Simulation summary

Calculations on hexagonal Ag2Ba2CSe (P-6m2) with GGA-PBEsol yield an E_f of -0.07 eV atom⁻¹.

With GGA-PBEsol, we obtain for tetragonal NbO2 (I41/amd) (-1.5% biaxial strain in (110), no Poisson relaxation) a D(E) averaged from about 0.2 eV below to about 0.2 eV above EF of 0.227 states/eV per atom, an E(ε) − E(0) of 7.497 meV/atom and an average in-plane normal stress (+ tensile, − compressive) of -6.553 GPa.

With GGA-PBE, we obtain for monoclinic NiPtGeSi (P21) a density of states at the Fermi level of 0.386 states/eV per atom.

Calculations on orthorhombic Al5Ni (Immm) (under an applied pressure of 1.5 GPa) with GGA-PBEsol yield an atomic volume of 15.0 Å^3/atom.

In the lab, Ta2C (P-3m1) shows a volume of 13.77 Å³/atom (293 K, diffraction). With PET-OMat-S (machine-learned potential), we obtain for α-Ta2C (P-3m1) an atomic volume of 13.9 Å^3/atom.

With PW91, we obtain for monoclinic TiZrGeSi3 (C2) a D(E) averaged from about 0.2 eV below to about 0.2 eV above EF of 0.363 states/eV per atom.

With GGA-PBE, we obtain for trigonal Co9NbTa2 (P-3m1) (biaxial ε∥ = +2%, (10-10) plane) (remark: doubtful) an E(ε) − E(0) of 13.39 meV/atom.

Calculations on orthorhombic Na2TeO3 (Pma2) (+1.5% uniaxial deformation along [100]) with GGA-PBE yield a calculated minimum direct energy gap of 3.229 eV.

Calculations on AgInSTe (I212121) with GGA-PBEsol (remark: doubtful: the gap is so narrow that the bands may be crossed or inverted) yield a calculated minimum direct energy gap of 0.142 eV.

Calculations on pyrite-type MgTe2 (Pa-3) (+1.5% biaxial strain in (111), no Poisson relaxation) with revPBE yield a calculated minimum direct energy gap of 1.209 eV.

With GGA-PBEsol, we obtain for orthorhombic NbTa2TiO8 (Immm) (+3% uniaxial deformation along [100]) an atomic volume of 11.5 Å^3/atom.

As measured, unstrained NbAs (body-centred tetragonal, non-centrosymmetric (C4v), I41md) has a highest zone-centre phonon of 275 cm⁻¹ (single crystal, 300 K, Raman spectroscopy). Calculations on tetragonal NbAs (I41md) (biaxial ε∥ = +1%, (001) plane) with PET-OMAD-S (machine-learned potential) (remark: without LO-TO splitting) yield a maximum zone-center phonon frequency (no LO-TO splitting) of 265 cm^-1.